Calculations on HfNbSi (P3m1) with r2SCAN yield a DOS near EF (about ±0.2 eV) of 0.581 states/eV per atom, an average band velocity magnitude at EF of 4.697 10⁵ m/s, a VRH shear modulus G of 48.60 GPa, a Hill Young's modulus EH of 129.7 GPa, a second-order elastic constant C11 of 196.1 GPa and a second-order elastic constant C12 of 75.60 GPa. Measurements on NiAl (Pm-3m) find a shear modulus of 71.5 GPa (polycrystal, 295 K), a Young's modulus of 188 GPa (B2, polycrystal, 298 K, stoichiometric), a C11 of 199 GPa and a C12 of 143 GPa (B2, single crystal, 298 K). Calculations on B2 nickel monoaluminide with RPBE yield a DOS near EF (about ±0.2 eV) of 0.441 states/eV per atom, an average band velocity magnitude at EF of 6.702 10⁵ m/s, a VRH shear modulus G of 69.87 GPa, a Hill Young's modulus EH of 181.8 GPa, a second-order elastic constant C11 of 195.0 GPa and a second-order elastic constant C12 of 131.0 GPa. With LDA (VWN), we obtain for Hf₃SiN₄ (Pm-3m, #221) a DOS near EF (about ±0.2 eV) of 0.284 states/eV per atom. With LDA, we obtain for CaGe2 (I4/mmm) a DOS near EF (about ±0.2 eV) of 0.473 states/eV per atom and an average band velocity magnitude at EF of 5.954 10⁵ m/s. Calculations on CaC2-type lanthanum dicarbide with SCAN yield a DOS near EF (about ±0.2 eV) of 0.322 states/eV per atom and an average band velocity magnitude at EF of 7.605 10⁵ m/s. Calculations on AlB2-type niobium diboride with LDA yield a DOS near EF (about ±0.2 eV) of 0.327 states/eV per atom and an average band velocity magnitude at EF of 8.495 10⁵ m/s. With PBEsol, we obtain for ScGe (Cmcm) a DOS near EF (about ±0.2 eV) of 0.501 states/eV per atom, a free-carrier plasma energy averaged over all directions of 3.912 eV and a directionally averaged resistivity–mean free path product of 15.40 10⁻¹⁶ Ω m². With r2SCAN, we obtain for hexagonal rhenium diboride (pressure: 8 GPa) a DOS near EF (about ±0.2 eV) of 0.194 states/eV per atom. With vdW-DF2, we obtain for NbRuRhAl (P4mm, #99) a DOS near EF (about ±0.2 eV) of 0.663 states/eV per atom and an average band velocity magnitude at EF of 3.975 10⁵ m/s. Calculations on AlB2-type zirconium diboride (-2.4% biaxial strain parallel to (11-20), zero out-of-plane strain) with PBEsol yield a DOS near EF (about ±0.2 eV) of 0.098 states/eV per atom, a free-carrier plasma energy averaged over all directions of 4.551 eV, a directionally averaged resistivity–mean free path product of 22.56 10⁻¹⁶ Ω m², an E_strained − E_unstrained of 24.88 meV per atom and a mean in-plane normal stress in the tension-positive convention of -17.48 GPa. Calculations on TiWRuNi (F-43m, #216) with rSCAN yield a DOS near EF (about ±0.2 eV) of 0.943 states/eV per atom and an average band velocity magnitude at EF of 2.265 10⁵ m/s. Calculations on ZrTaC₂ (P4/nmm, #129) with r2SCAN yield a DOS near EF (about ±0.2 eV) of 0.219 states/eV per atom. With LDA+SOC, we obtain for NiCuAl2 (P4/mmm) (on the lattice of RuCuAl2) a DOS near EF (about ±0.2 eV) of 0.276 states/eV per atom and an average band velocity magnitude at EF of 8.359 10⁵ m/s. Calculations on gamma-MoC (P-6m2) (at 10 GPa) with r2SCAN yield a DOS near EF (about ±0.2 eV) of 0.190 states/eV per atom, an average band velocity magnitude at EF of 6.006 10⁵ m/s, a free-carrier plasma energy averaged over all directions of 4.285 eV, a ħω_p,ab of 4.462 eV, a c-axis Drude plasma frequency of 3.905 eV and a directionally averaged resistivity–mean free path product of 16.83 10⁻¹⁶ Ω m². With PW91, we obtain for CsCdH₃ (Pm-3m, #221) a DOS near EF (about ±0.2 eV) of 0.077 states/eV per atom. Experimentally, Mo (Im-3m) has a plasma energy of 5.78 eV (from infrared Drude fit, optical). Experimentally, Mo (Im-3m) has a product of resistivity and mean free path of 7.7 10⁻¹⁶ Ω m² (film, 295 K, by Fuchs' model, Fuchs-Sondheimer fit of resistivity against thickness). Calculations on Mo (Im-3m) with RPBE yield a DOS near EF (about ±0.2 eV) of 0.630 states/eV per atom, an average band velocity magnitude at EF of 7.746 10⁵ m/s, a free-carrier plasma energy averaged over all directions of 8.405 eV and a directionally averaged resistivity–mean free path product of 6.202 10⁻¹⁶ Ω m². With revPBE, we obtain for dibarium nitride (R-3m, #166) (shear strain of +2.25% between the [11-20] and [0001] directions) a DOS near EF (about ±0.2 eV) of 0.513 states/eV per atom, an average band velocity magnitude at EF of 3.216 10⁵ m/s, an E_strained − E_unstrained of 0.198 meV per atom and a τ_shear of 0.089 GPa. Calculations on hexagonal vanadium diboride with LDA yield a DOS near EF (about ±0.2 eV) of 0.384 states/eV per atom and an average band velocity magnitude at EF of 5.162 10⁵ m/s. As measured, Ti (P63/mmc) at ambient pressure has a plasma energy of 2.52 eV (Drude fit by eye to infrared optical constants). Calculations on ω-titanium (pressure: 4 GPa) with r2SCAN yield a DOS near EF (about ±0.2 eV) of 0.802 states/eV per atom, an average band velocity magnitude at EF of 2.253 10⁵ m/s, a free-carrier plasma energy averaged over all directions of 2.998 eV, a ħω_p,ab of 2.961 eV, a c-axis Drude plasma frequency of 3.072 eV and a directionally averaged resistivity–mean free path product of 16.30 10⁻¹⁶ Ω m². With PBEsol, we obtain for Pt5GaP (P4/mmm) a DOS near EF (about ±0.2 eV) of 0.152 states/eV per atom, a VRH shear modulus G of 76.95 GPa, a Hill Young's modulus EH of 209.1 GPa, a second-order elastic constant C11 of 324.9 GPa, a second-order elastic constant C12 of 242.3 GPa and a second-order elastic constant C13 of 179.3 GPa. With r2SCAN, we obtain for Ti₃NbCN₃ (P4mm, #99) a DOS near EF (about ±0.2 eV) of 0.388 states/eV per atom. Calculations on Ta₂MoN₃ (P-6m2, #187) with r2SCAN yield a DOS near EF (about ±0.2 eV) of 0.375 states/eV per atom, a VRH shear modulus G of 205.6 GPa, a Hill Young's modulus EH of 517.7 GPa, a second-order elastic constant C11 of 637.8 GPa, a second-order elastic constant C12 of 183.1 GPa and a second-order elastic constant C13 of 211.7 GPa. Calculations on TaWAl₆ (Cmmm, #65) with r2SCAN yield a DOS near EF (about ±0.2 eV) of 0.321 states/eV per atom, a VRH shear modulus G of 104.9 GPa, a Hill Young's modulus EH of 255.5 GPa, a polycrystalline Poisson's ratio ν (Hill average) of 0.218, a longitudinal wave speed cL in a polycrystal of 6.366 km/s and a transverse wave speed cT in a polycrystalline solid of 3.825 km/s. With PBE+SOC, we obtain for palladium a DOS near EF (about ±0.2 eV) of 2.074 states/eV per atom and an average band velocity magnitude at EF of 2.800 10⁵ m/s. With r2SCAN, we obtain for AlB2-type HfB2 (P6/mmm) a DOS near EF (about ±0.2 eV) of 0.097 states/eV per atom, a free-carrier plasma energy averaged over all directions of 4.810 eV, a ħω_p,ab of 4.891 eV, a c-axis Drude plasma frequency of 4.642 eV, a directionally averaged resistivity–mean free path product of 22.00 10⁻¹⁶ Ω m² and a resistivity–mean free path product in the basal plane of 21.20 10⁻¹⁶ Ω m². With LDA, we obtain for CsCl-type LuHg (Pm-3m, #221) a DOS near EF (about ±0.2 eV) of 0.794 states/eV per atom and an average band velocity magnitude at EF of 4.559 10⁵ m/s. Calculations on Mo₂AsN (P-6m2, #187) with r2SCAN yield a DOS near EF (about ±0.2 eV) of 0.519 states/eV per atom, an average band velocity magnitude at EF of 4.554 10⁵ m/s, a VRH shear modulus G of 135.2 GPa, a Hill Young's modulus EH of 345.0 GPa, a second-order elastic constant C11 of 389.3 GPa and a second-order elastic constant C12 of 133.8 GPa. With PW91, we obtain for RuCuTi₂ (P4/mmm, #123) a DOS near EF (about ±0.2 eV) of 0.988 states/eV per atom and an average band velocity magnitude at EF of 2.598 10⁵ m/s. Calculations on yttrium monotelluride (P-6m2, #187) with PBE+SOC yield a DOS near EF (about ±0.2 eV) of 1.321 states/eV per atom and an average band velocity magnitude at EF of 2.718 10⁵ m/s. Calculations on AuCuIn (F-43m, #216) with LDA yield a DOS near EF (about ±0.2 eV) of 0.384 states/eV per atom and an average band velocity magnitude at EF of 11.21 10⁵ m/s. Calculations on fcc La (Fm-3m) (+2% biaxial strain in the (001) plane, other dimensions held) with PBE yield a DOS near EF (about ±0.2 eV) of 2.006 states/eV per atom, an average band velocity magnitude at EF of 3.879 10⁵ m/s, a free-carrier plasma energy averaged over all directions of 4.992 eV, a ħω_p,ab of 4.987 eV, a c-axis Drude plasma frequency of 5.002 eV and a directionally averaged resistivity–mean free path product of 8.390 10⁻¹⁶ Ω m². Calculations on L12 YPt3 (Pm-3m) with r2SCAN yield a DOS near EF (about ±0.2 eV) of 0.636 states/eV per atom and an average band velocity magnitude at EF of 4.338 10⁵ m/s.